How well do first-principles methods describe NaCl-type GdP?

Lattice constant a: calculated: PBEsol 5.654 Å | lab: 5.723 Å (NaCl type); 5.709 Å
Density: calculated: PBEsol 6.915 g/cm³; PBE 6.63 g/cm³; r²SCAN 6.6 g/cm³ | lab: 6.668 g/cm³ (X-ray)
Plasma energy: calculated: r²SCAN 1.49 eV | lab: 1.53 eV (single crystal, 300 K, free-electron part after removing interband transitions; sample-dependent carrier density, Kramers-Kronig reflectivity analysis)